DFT results

At the r2SCAN+U level, tetragonal Sr7Cu8InO16 (I-4m2) shows a cell volume per atom of 13.0 Å³ per atom.
At the PBEsol level, cubic Ti7TaN8 (Fm-3m) shows a cell volume per atom of 9.4 Å³ per atom.
According to r2SCAN+rVV10, tetragonal Cu2InO4 (I4_1/a) has a cell volume per atom of 10.2 Å³ per atom.
According to r2SCAN+rVV10, tetragonal CsNbN2 (I-42d) has a cell volume per atom of 20.9 Å³ per atom.
According to r2SCAN, Y3TaO7 (C2221) has a cell volume per atom of 13.3 Å³ per atom. As measured, it has a volume of 13.17 Å³/atom (diffraction).
At the r2SCAN+rVV10 level, hexagonal K3P (P6_3/mmc) shows a cell volume per atom of 34.2 Å³ per atom.
According to r2SCAN, orthorhombic Ag2ZnGa (Pmm2) has a cell volume per atom of 16.4 Å³ per atom.
At the r2SCAN+rVV10 level, monoclinic Al2GeI8 (C2/m) shows a cell volume per atom of 40.0 Å³ per atom.
According to r2SCAN+rVV10, Ba2SbI (R-3m) has a cell volume per atom of 45.2 Å³ per atom.
According to r2SCAN, monoclinic Li60BiTa11O60 (C2/m) has a cell volume per atom of 9.8 Å³ per atom.
According to r2SCAN+D4, trigonal Bi4CdSe7 (P-3m1) (spin polarisation off) has a cell volume per atom of 28.2 Å³ per atom.
According to HSE06, orthorhombic Ca3Sn2O7 (Cmc2_1) has a cell volume per atom of 13.0 Å³ per atom.
At the r2SCAN level, orthorhombic CaPdSn (Pnma) shows a cell volume per atom of 22.7 Å³ per atom.
At the r2SCAN level, SrGaH5 (Pnma) shows a cell volume per atom of 12.6 Å³ per atom.
According to r2SCAN+U, cubic MgMo2O4 (F-43m) (spin polarisation off) has a cell volume per atom of 11.2 Å³ per atom.
According to HSE06, monoclinic Zn4Fe4Rh3TiO16 (C2/c) has a cell volume per atom of 10.8 Å³ per atom.
At the r2SCAN level, Na3UTe4 (P2/c) shows a cell volume per atom of 32.4 Å³ per atom.
According to r2SCAN+rVV10, rhombohedral Mg3TeO6 (R-3) has a cell volume per atom of 10.9 Å³ per atom.
At the r2SCAN level, tetragonal Fe8Si (I4/mmm) shows a cell volume per atom of 11.7 Å³ per atom.
According to r2SCAN, orthorhombic Th2Cu3 (Cmcm) has a cell volume per atom of 20.7 Å³ per atom.
According to r2SCAN+rVV10, Tl3NbS4 (I-43m) has a cell volume per atom of 27.8 Å³ per atom.
According to r2SCAN+rVV10, cubic NiSbSe (P2_13) has a cell volume per atom of 18.7 Å³ per atom. Experimentally, it has a volume of 18.79 Å³/atom (diffraction).
At the PBEsol level, WC-type RuB shows a cell volume per atom of 9.9 Å³ per atom.
At the r2SCANh level, triclinic ScTi8Nb8Sb7O48 (P1) shows a cell volume per atom of 12.2 Å³ per atom.